DFT results

crystal; space group; functional; remark; result; experiment
AlK3O3; C2/m, #12; r²SCAN; -; "ω_max 810 1/cm; zone-center wavenumber νLO of the highest longitudinal mode 810 1/cm"; -
kotulskite (PdTe); P63/mmc; r²SCAN; -; "ω_max 176 1/cm; ⟨ωph⟩ 100 1/cm; first-moment Debye temperature 192 K; widest gap in the phonon density of states 0 1/cm; phonon zero-point energy EZP 18.6 meV per atom; constant-volume specific heat capacity at 298 K 0.209 J/g·K"; Debye temperature = 213 K (NiAs-type hexagonal, single crystal, calorimetric, low-temperature specific heat)
ferroelectric tin hexathiohypodiphosphate; -; r²SCAN+rVV10; -; "ω_max 607 1/cm; zone-center wavenumber νLO of the highest longitudinal mode 607 1/cm; ⟨ωph⟩ 235 1/cm; first-moment Debye temperature 451 K; widest gap in the phonon density of states 98 1/cm; phonon zero-point energy EZP 43.8 meV per atom"; -
6R-tantalum(IV) selenide; R3m, #160; r²SCAN+rVV10; -; "ω_max 272 1/cm; ⟨ωph⟩ 159 1/cm; first-moment Debye temperature 305 K; widest gap in the phonon density of states 27 1/cm; phonon zero-point energy EZP 29.6 meV per atom"; TaSe2 (1T, commensurate CDW (star-of-David), triclinic AC stacking, P-1): Debye temperature = 206 K (single crystal, calorimetric, specific heat)
TiBa2Se4; I4/mmm, #139; r²SCAN+rVV10; "has imaginary modes; may be too low, without LO-TO splitting"; ω_max 283 1/cm; -
CaMg2CrN4; Pmn21; r²SCAN; -; "ω_max 907 1/cm; zone-center wavenumber νLO of the highest longitudinal mode 907 1/cm; ⟨ωph⟩ 417 1/cm; first-moment Debye temperature 800 K; widest gap in the phonon density of states 87 1/cm; phonon zero-point energy EZP 77.5 meV per atom"; -
FrRb2Au3Sb2; R-3m; r²SCAN+rVV10; -; "ω_max 194 1/cm; zone-center wavenumber νLO of the highest longitudinal mode 194 1/cm; ⟨ωph⟩ 75 1/cm; first-moment Debye temperature 144 K; widest gap in the phonon density of states 23 1/cm; phonon zero-point energy EZP 14.0 meV per atom"; -
InSbTe3; P21/m, #11; r²SCAN+rVV10; may be too low, without LO-TO splitting; ω_max 176 1/cm; -
Sm2MgGe2; P4/mbm; r²SCAN; -; "ω_max 239 1/cm; ⟨ωph⟩ 144 1/cm; first-moment Debye temperature 276 K; widest gap in the phonon density of states 21 1/cm; phonon zero-point energy EZP 26.7 meV per atom; constant-volume specific heat capacity at 298 K 0.254 J/g·K"; -
Cu6GeNbS8; P63mc; r²SCAN; -; "ω_max 439 1/cm; ⟨ωph⟩ 210 1/cm; first-moment Debye temperature 402 K; widest gap in the phonon density of states 47 1/cm; phonon zero-point energy EZP 39.0 meV per atom; constant-volume specific heat capacity at 298 K 0.449 J/g·K"; -
chalcopyrite CGSe; -; r²SCAN; -; "ω_max 261 1/cm; zone-center wavenumber νLO of the highest longitudinal mode 261 1/cm; ⟨ωph⟩ 156 1/cm; first-moment Debye temperature 298 K; widest gap in the phonon density of states 27 1/cm; phonon zero-point energy EZP 28.9 meV per atom"; Debye temperature = 262 K (extrapolated to 0 K)
PdMgO3; R3c, #161; r²SCAN; -; "ω_max 654 1/cm; zone-center wavenumber νLO of the highest longitudinal mode 654 1/cm; ⟨ωph⟩ 407 1/cm; first-moment Debye temperature 780 K; widest gap in the phonon density of states 49 1/cm; phonon zero-point energy EZP 75.6 meV per atom"; -
rocksalt muriate of potash; -; r²SCAN+rVV10; -; "ω_max 218 1/cm; zone-center wavenumber νLO of the highest longitudinal mode 218 1/cm; ⟨ωph⟩ 123 1/cm; first-moment Debye temperature 236 K; widest gap in the phonon density of states 0 1/cm; phonon zero-point energy EZP 22.9 meV per atom"; zone-centre LO phonon = 211 cm⁻¹ (at 77 or 295 K), Debye temperature = 235 K (limit as T approaches 0 K)
RhMnAsO6; P-31c, #163; r²SCAN+U; "has imaginary modes; may be too low, without LO-TO splitting"; ω_max 673 1/cm; -
Pb2Mg2Rb3Cs; Pm, #6; r²SCAN; may be too low, without LO-TO splitting; ω_max 284 1/cm; -
Cu2GeSeS2; Imm2; r²SCAN; may be too low, without LO-TO splitting; ω_max 399 1/cm; -